PBEsol run on cubic lanthanum dihydride finished: mean density of states in a window of roughly ±0.2 eV centred on EF = 0.318 states/eV per atom, Fermi velocity averaged over the Fermi surface = 5.074 10⁵ m/s, orientationally averaged unscreened plasma frequency = 3.940 eV, direction-averaged resistivity scaling figure of merit (ρ0λ) = 16.76 10⁻¹⁶ Ω m² [measured: LaH2 (Fm-3m): plasma energy = 3.88 eV (film, ellipsometry)]